{"compound": "monoclinic Cu2CdHfO4", "space_group": "C2/m", "method": "MACE-MPA-0 (machine-learned potential)", "lowest Γ-point phonon frequency excluding acoustic modes (imaginary reported as negative) [1/cm]": 49.56}
{"compound": "Au2ClBr", "space_group": "P3m1", "method": "SevenNet-l3i5 (machine-learned potential)", "remark": "doubtful: it relaxed to a cell whose proportions differ from the given one's by over 8%", "lowest Γ-point phonon frequency excluding acoustic modes (imaginary reported as negative) [1/cm]": -75.82}
{"compound": "rock-salt NbC", "space_group": "Fm-3m", "system": "-4.5% biaxial strain in the (111) plane", "method": "MACE-MPA-0 (machine-learned potential)", "lowest Γ-point phonon frequency excluding acoustic modes (imaginary reported as negative) [1/cm]": 480.3}
{"compound": "MoS2", "system": "sheet", "method": "GGA-PBEsol", "lowest Γ-point phonon frequency excluding acoustic modes (imaginary reported as negative) [1/cm]": 284.9}
{"compound": "Al3NPAs", "space_group": "P3m1", "system": "+2% biaxial strain in the (0001) plane", "method": "r²SCAN", "lowest Γ-point phonon frequency excluding acoustic modes (imaginary reported as negative) [1/cm]": 88.01}
{"compound": "tetragonal Hf2PtNiGe2", "space_group": "P-4m2", "system": "(001) in-plane biaxial strain of -1%", "method": "GGA-PBE", "lowest Γ-point phonon frequency excluding acoustic modes (imaginary reported as negative) [1/cm]": 106.2}
{"compound": "4H-SiC", "space_group": "P63mc", "system": "-0.8% biaxial strain in the (0001) plane", "measured": "unstrained SiC (4-layer polytype, P63mc): electronic permittivity = 6.56 (in the basal plane, long-wavelength limit of Cauchy fit to measured indices)", "method": "GGA-PBE", "lowest Γ-point phonon frequency excluding acoustic modes (imaginary reported as negative) [1/cm]": 190.7, "mean high-frequency relative permittivity": 7.094}
{"compound": "δ-titanium(II) hydride", "system": "P = 9 GPa", "method": "PET-OMat-S (machine-learned potential)", "lowest Γ-point phonon frequency excluding acoustic modes (imaginary reported as negative) [1/cm]": 1186}
{"compound": "wurtzite aluminium arsenide", "system": "at the lattice parameters of GaAs", "method": "PET-OMat-S (machine-learned potential)", "lowest Γ-point phonon frequency excluding acoustic modes (imaginary reported as negative) [1/cm]": 75.79}
{"compound": "hexagonal LaRu3GeSi", "space_group": "P6/mmm", "method": "SevenNet-l3i5 (machine-learned potential)", "lowest Γ-point phonon frequency excluding acoustic modes (imaginary reported as negative) [1/cm]": -28.10}
{"compound": "rhombohedral GaAlAsSb", "space_group": "R3m", "system": "applied [0001]–[1-100] shear of +4.5%", "method": "PET-OMat-S+D3(BJ) (machine-learned potential)", "lowest Γ-point phonon frequency excluding acoustic modes (imaginary reported as negative) [1/cm]": 46.04}
{"compound": "GeBi2Te4", "system": "nanosheet, biaxial in-plane strain ε = -0.8%", "method": "MACE-MPA-0 (machine-learned potential)", "lowest Γ-point phonon frequency excluding acoustic modes (imaginary reported as negative) [1/cm]": 25.51}
{"compound": "B4 magnesium selenide", "measured": "MgSe (phase not stated): refractive index = 2.44 (at 589 nm); MgSe (rock salt, Fm-3m): electronic permittivity = 5.9", "method": "PBE+D3(BJ)", "lowest Γ-point phonon frequency excluding acoustic modes (imaginary reported as negative) [1/cm]": 52.77, "mean high-frequency relative permittivity": 4.633, "directionally averaged long-wavelength refractive index": 2.153, "birefringence Δn (n_e − n_o)": 0.029}
{"compound": "In2Ga2SbBi3", "space_group": "Pm", "method": "MACE-MPA-0 (machine-learned potential)", "lowest Γ-point phonon frequency excluding acoustic modes (imaginary reported as negative) [1/cm]": 31.65}
{"compound": "Ge3Si3N8", "space_group": "P-6", "system": "-0.5% uniaxial strain along [0001]", "method": "GGA-PBEsol", "lowest Γ-point phonon frequency excluding acoustic modes (imaginary reported as negative) [1/cm]": 136.1, "mean high-frequency relative permittivity": 4.717}
{"compound": "elemental silicon-XII", "method": "GGA-PBEsol", "lowest Γ-point phonon frequency excluding acoustic modes (imaginary reported as negative) [1/cm]": 119.7}
{"compound": "AuZn3", "space_group": "Pm-3m", "method": "GGA-PBE", "lowest Γ-point phonon frequency excluding acoustic modes (imaginary reported as negative) [1/cm]": 70.98}
{"compound": "hexagonal LaY", "space_group": "P-6m2", "system": "P = 4 GPa", "method": "GGA-PBE", "lowest Γ-point phonon frequency excluding acoustic modes (imaginary reported as negative) [1/cm]": 49.52}
{"compound": "trigonal calcium metaantimonate (CaSb2O6)", "space_group": "P-31m", "system": "at the lattice parameters of PbSb2O6", "method": "GGA-PBEsol", "lowest Γ-point phonon frequency excluding acoustic modes (imaginary reported as negative) [1/cm]": 121.8, "mean high-frequency relative permittivity": 3.554, "directionally averaged long-wavelength refractive index": 1.885, "birefringence Δn (n_e − n_o)": -0.208}
{"compound": "monoclinic Li2AuAl3O6", "space_group": "C2/m", "method": "SevenNet-l3i5 (machine-learned potential)", "lowest Γ-point phonon frequency excluding acoustic modes (imaginary reported as negative) [1/cm]": 85.22}
{"compound": "tetragonal argentic oxide (AgO)", "space_group": "P42/mmc", "system": "(001) biaxial strain, ε_∥ = +1.6%, ε_⊥ = 0", "method": "GGA-PBE", "lowest Γ-point phonon frequency excluding acoustic modes (imaginary reported as negative) [1/cm]": 113.0}
{"compound": "tetragonal KNa2PS4", "space_group": "I-42m", "method": "MACE-MPA-0 (machine-learned potential)", "lowest Γ-point phonon frequency excluding acoustic modes (imaginary reported as negative) [1/cm]": 66.66}
{"compound": "tetragonal HfZr2NbO8", "space_group": "I-4", "method": "MACE-MPA-0 (machine-learned potential)", "lowest Γ-point phonon frequency excluding acoustic modes (imaginary reported as negative) [1/cm]": 89.71}
{"compound": "hexagonal SrEuRu4Al6", "space_group": "P6/mmm", "method": "MACE-MPA-0 (machine-learned potential)", "lowest Γ-point phonon frequency excluding acoustic modes (imaginary reported as negative) [1/cm]": -56.91}